First-principles data

ordered Ba0.5Sr0.5Al4 (Cmmm) ([100] axis strained uniaxially by +1.6%) was studied in SevenNet-0 (machine-learned potential), where its lowest optical-branch frequency at the BZ center (negative for an imaginary mode) equals 33.88 cm-1.

ordered In0.5Ga0.5N (P3m1) (+2% equibiaxial strain in (0001), other strain components zero) was studied in DFT (PBE), where its lowest optical-branch frequency at the BZ center (negative for an imaginary mode) equals 108.6 cm-1.

KNaSe (F-43m) (cell parameters taken from RbNaSe) was studied in SCAN, where its lowest optical-branch frequency at the BZ center (negative for an imaginary mode) equals 90.45 cm-1.

Within SevenNet-l3i5+D3(BJ) (machine-learned potential), ordered Ga0.625Al0.375P0.5As0.5 (P1) (cell parameters taken from In5Al3P4As4) is found to have a lowest optical-branch frequency at the BZ center (negative for an imaginary mode) of 71.21 cm-1.

Within SevenNet-l3i5+D3(BJ) (machine-learned potential), orthorhombic tridymite (silicon(IV) oxide) (C2221) is found to have a lowest optical-branch frequency at the BZ center (negative for an imaginary mode) of 54.01 cm-1.

Within PET-MAD-S 1.6 (machine-learned potential), CsCuTiN2 (P-4m2) is found to have a lowest optical-branch frequency at the BZ center (negative for an imaginary mode) of 58.11 cm-1.

Within DFT (PBEsol), hcp nickel (P63/mmc) ([1-100] axis strained uniaxially by +1.6%) is found to have a lowest optical-branch frequency at the BZ center (negative for an imaginary mode) of 142.2 cm-1.

Within SevenNet-l3i5+D3(BJ) (machine-learned potential), indium(II) sulfide (P-6m2) is found to have a lowest optical-branch frequency at the BZ center (negative for an imaginary mode) of 18.01 cm-1.

Within PET-OMat-S (machine-learned potential), GeSiO3 (Amm2) is found to have a lowest optical-branch frequency at the BZ center (negative for an imaginary mode) of -59.78 cm-1.

Within DFT (PBE), delta1-molybdenum mononitride is found to have a lowest optical-branch frequency at the BZ center (negative for an imaginary mode) of 478.2 cm-1.

Within SevenNet-0 (machine-learned potential), Nb4CO3 (Pmmm) is found to have a lowest optical-branch frequency at the BZ center (negative for an imaginary mode) of -230.6 cm-1.

Within DFT (PBEsol), Cu3TeS3Cl (R3m) (+1% (0001) biaxial strain) is found to have a lowest optical-branch frequency at the BZ center (negative for an imaginary mode) of 55.35 cm-1.

L12 Fe3Pt (Pm-3m) (+2% (001) biaxial strain) was studied in r2SCAN meta-GGA, where its lowest optical-branch frequency at the BZ center (negative for an imaginary mode) equals 108.8 cm-1.

Sn3C2Ge (Imm2) was studied in PBE+D3, where its lowest optical-branch frequency at the BZ center (negative for an imaginary mode) equals 61.35 cm-1.

Within PET-OMAD-S (machine-learned potential), CaGa2P2 (P63/mmc) (at 1 GPa) is found to have a lowest optical-branch frequency at the BZ center (negative for an imaginary mode) of 57.56 cm-1.

VFe7B4 (Cmm2) was studied in PET-OMat-S (machine-learned potential), where its lowest optical-branch frequency at the BZ center (negative for an imaginary mode) equals 68.59 cm-1.

Within DFT (PBEsol), HfSiC2 (P3m1) is found to have a lowest optical-branch frequency at the BZ center (negative for an imaginary mode) of 26.07 cm-1.

Within DFT (PBE), ordered Sr0.5Ca0.5HfO3 (P4/mmm) (cell parameters taken from SrPbHf2O6) is found to have a lowest optical-branch frequency at the BZ center (negative for an imaginary mode) of -133.1 cm-1.

Within DFT (PBE), rutile titanium(IV) oxide is found to have a lowest optical-branch frequency at the BZ center (negative for an imaginary mode) of -101.6 cm-1.

Within r2SCAN meta-GGA, Pt3NiAl4 (R3) (-0.5% (0001) biaxial strain) is found to have a lowest optical-branch frequency at the BZ center (negative for an imaginary mode) of 101.8 cm-1.

Within PET-MAD-S 1.6 (machine-learned potential), layered LiCoO2 (R-3m) (-1.5% biaxial strain in the (11-20) plane, other dimensions held) is found to have a lowest optical-branch frequency at the BZ center (negative for an imaginary mode) of 253.0 cm-1.

InSbSe2Te (R3m) (cell parameters taken from BiSbSe2Te) was studied in PBE+D3(BJ), where its lowest optical-branch frequency at the BZ center (negative for an imaginary mode) equals 37.41 cm-1.

Within SevenNet-0+D3(BJ) (machine-learned potential), In6GaPAs6 (Imm2) is found to have a lowest optical-branch frequency at the BZ center (negative for an imaginary mode) of 29.15 cm-1.

Within DFT (PBEsol), HfZrN2 (P4/mmm) (+1% biaxial strain in the (001) plane) is found to have a lowest optical-branch frequency at the BZ center (negative for an imaginary mode) of 173.2 cm-1.

TiMoN2 (P63/mmc) (-3% (0001) biaxial strain) was studied in AM05, where its lowest optical-branch frequency at the BZ center (negative for an imaginary mode) equals 142.0 cm-1.

A two-dimensional crystal of SnSb2Te4 was studied in DFT (PBE), where its lowest optical-branch frequency at the BZ center (negative for an imaginary mode) equals 31.48 cm-1.

Si2C3 (I-4m2) was studied in DFT (PBEsol), where its lowest optical-branch frequency at the BZ center (negative for an imaginary mode) equals 223.4 cm-1.

Within DFT (PBE), ordered PbTe0.5S0.5 (P-4m2) is found to have a lowest optical-branch frequency at the BZ center (negative for an imaginary mode) of 15.83 cm-1.

Within rev-vdW-DF2, CdI2-type platinum(IV) selenide ([1-100], [0001] shear strain component = +0.75%) is found to have a lowest optical-branch frequency at the BZ center (negative for an imaginary mode) of 164.2 cm-1.

Experiment gives unstrained KMgF3 (Pm-3m) an electronic permittivity of 1.85 (single crystal, infrared reflectivity at room temperature) and a refractive index of 1.404 (powder, at 589 nm, grain immersion). cubic perovskite potassium trifluoromagnesate (+3.6% (001) biaxial strain) was studied in PBEsol+D3(BJ), where its lowest optical-branch frequency at the BZ center (negative for an imaginary mode) equals 127.7 cm-1, its average high-frequency dielectric constant equals 2.103, its long-wavelength refractive index n_∞ averaged over polarisation directions equals 1.450 and its birefringence (n_e − n_o) equals -0.006.

1T-SnSe2 (P-3m1) (-1% biaxial strain in the (0001) plane) was studied in DFT-LDA, where its lowest optical-branch frequency at the BZ center (negative for an imaginary mode) equals 127.7 cm-1.

Sc2F3Cl3 (P-6m2) was studied in DFT (PBEsol), where its lowest optical-branch frequency at the BZ center (negative for an imaginary mode) equals -191.4 cm-1.